rev-vdW-DF2 run on AlCl3 (C2/m) finished: average volume per atom = 22.1 Å³/atom; vs experiment: volume = 22.09 Å³/atom (diffraction)
GGA-PBEsol run on Cd4S2TeSe (Pm) finished: average volume per atom = 27.8 Å³/atom
PET-OMat-S (machine-learned potential) run on ScHf2ZrN (Cmcm) finished: average volume per atom = 18.8 Å³/atom
MACE-MPA-0 (machine-learned potential) run on ZrTi3VN5 (I4mm) finished: average volume per atom = 10.1 Å³/atom
MACE-MPA-0 (machine-learned potential) run on ordered Mg0.75Zn0.25O (P3m1) finished: average volume per atom = 12.2 Å³/atom
GGA-PBE run on GaAl5Sb6 (Pmm2) finished: average volume per atom = 30.2 Å³/atom
PBE+D3(BJ) run on cubic SrSnO3 finished: average volume per atom = 13.9 Å³/atom; vs experiment: SrSnO3 (Pnma): volume = 13.13 Å³/atom (diffraction)
MACE-MPA-0 (machine-learned potential) run on tetragonal LaVO4 (I41/amd) finished: average volume per atom = 15.6 Å³/atom; vs experiment: LaVO4 (P21/c): volume = 13.90 Å³/atom (293 K, diffraction)
EAM (force field) run on Fe (Fm-3m) finished: average volume per atom = 12.2 Å³/atom; vs experiment: volume = 11.58 Å³/atom (diffraction)
PET-OMat-S (machine-learned potential) run on Ta2GeSi3 (Amm2) finished: average volume per atom = 15.2 Å³/atom
r²SCAN run on PbBiFeTiO6 (Imm2) finished: average volume per atom = 13.3 Å³/atom
MACE-MPA-0+D3(BJ) (machine-learned potential) run on HfSnO4 (I41/amd) finished: average volume per atom = 13.2 Å³/atom
PBE+D3(BJ) run on TlGaSeTe (P3m1) finished: average volume per atom = 30.0 Å³/atom
LDA run on Ta2Mo2O11 (R-3m) finished: average volume per atom = 14.7 Å³/atom
GGA-PBE run on Sc3InN4 (Pm-3m) finished: average volume per atom = 12.0 Å³/atom
PET-OMAD-S (machine-learned potential) run on GeSb2Te4 (R-3m) finished: average volume per atom = 28.8 Å³/atom
PBE+D3(BJ) run on ZrTiCl8 (P2) finished: average volume per atom = 25.9 Å³/atom
GGA-PBE run on rock-salt NaCl (Fm-3m) finished: average volume per atom = 22.9 Å³/atom; vs experiment: volume = 22.19 Å³/atom (diffraction)
MACE-MPA-0+D3(BJ) (machine-learned potential) run on Al3InB2P2As4 (C2) finished: average volume per atom = 19.7 Å³/atom
r²SCAN run on zincblende GaAs finished: average volume per atom = 22.7 Å³/atom; vs experiment: volume = 22.59 Å³/atom (diffraction)
SevenNet-l3i5 (machine-learned potential) run on ordered NiGe0.5Si0.5 (Pmn21) finished: average volume per atom = 12.9 Å³/atom
PBE+D3(BJ) run on HfZrTiS6 (R3) finished: average volume per atom = 20.5 Å³/atom
r2SCAN+D3(BJ) run on MgSn3O4 (I4mm) finished: average volume per atom = 16.8 Å³/atom
GGA-PBEsol run on Zr10AlGaSn6 (P-31m) finished: average volume per atom = 20.8 Å³/atom
GGA-PBEsol run on In2SbAs (P-4m2) finished: average volume per atom = 31.4 Å³/atom
GGA-PBEsol run on Cs4CdAsP (R3m) finished: average volume per atom = 44.7 Å³/atom
SevenNet-l3i5 (machine-learned potential) run on Au2P3 (C2/m) finished: average volume per atom = 19.6 Å³/atom; vs experiment: volume = 18.77 Å³/atom (diffraction)
PET-OMAD-S (machine-learned potential) run on Na2Cd3Se4 (P-43m) finished: average volume per atom = 27.8 Å³/atom
GGA-PBE run on PdTeSe (P21/c) finished: average volume per atom = 23.1 Å³/atom
MACE-MPA-0 (machine-learned potential) run on GaTi (R-3m) finished: average volume per atom = 16.2 Å³/atom
rigid-ion Morse (force field) run on Li2ZnSi2O6 (P2) finished: average volume per atom = 12.9 Å³/atom
r2SCAN+rVV10 run on Sn14GeC (F-43m) finished: average volume per atom = 31.2 Å³/atom